{"formula": "TiSnO4", "sg": "Cmmm", "xc": "DFT-HSE06", "volume [Å³ per atom]": 11}
{"formula": "Sc4O4SeS2", "sg": "Amm2", "xc": "DFT-r2SCAN", "computed band gap [eV]": 1.6}
{"formula": "trigonal LaSiBO5", "sg": "P31", "xc": "DFT-HSE06", "volume [Å³ per atom]": 12, "lab value": "volume = 11.33 Å³/atom (diffraction)"}
{"formula": "Sc2Zr2O7", "sg": "C2/m", "case": "(001) surface", "xc": "DFT-r2SCAN", "surface energy [J/m²]": 1.0}
{"formula": "Mg3ZnO4", "sg": "I4/mmm", "xc": "DFT-r2SCAN", "remark": "without LO-TO splitting", "top optical phonon [cm⁻¹]": 537}
{"formula": "Ge2Te3", "sg": "C2/m", "xc": "r2SCAN+rVV10", "density [g/cm³]": 4.97, "energy above competing phases [meV/atom]": 54, "cohesive energy [eV/atom]": 3.13}
{"formula": "tetragonal CsLiBrCl", "sg": "P4/nmm", "xc": "r2SCAN+rVV10", "density [g/cm³]": 3.57, "energy above competing phases [meV/atom]": 27, "cohesive energy [eV/atom]": 3.36}
{"formula": "tetragonal Be2GeSiAs4", "sg": "I-4", "case": "(101) surface plane", "xc": "DFT-r2SCAN", "surface energy [J/m²]": 1.0}
{"formula": "trigonal Bi4SnTe7", "sg": "P-3m1", "xc": "r2SCAN+rVV10", "lattice thermal conductivity in its best direction at 300 K by the Boltzmann equation in r2SCAN [W/(m K)]": 1.64}
{"formula": "orthorhombic Y2TeO6", "sg": "P212121", "xc": "DFT-r2SCAN", "density [g/cm³]": 5.61, "energy above competing phases [meV/atom]": -120, "cohesive energy [eV/atom]": 5.85}
{"formula": "monoclinic Ba2HgI6", "sg": "P21/c", "xc": "DFT-HSE06", "computed band gap [eV]": 2.6}
{"formula": "SrZrO3", "sg": "Pnma", "xc": "PBE0", "energy of formation [eV per atom]": -3.4, "lab value": "formation enthalpy = -1767.3 kJ/mol, or -3.6634 eV/atom (298 K)"}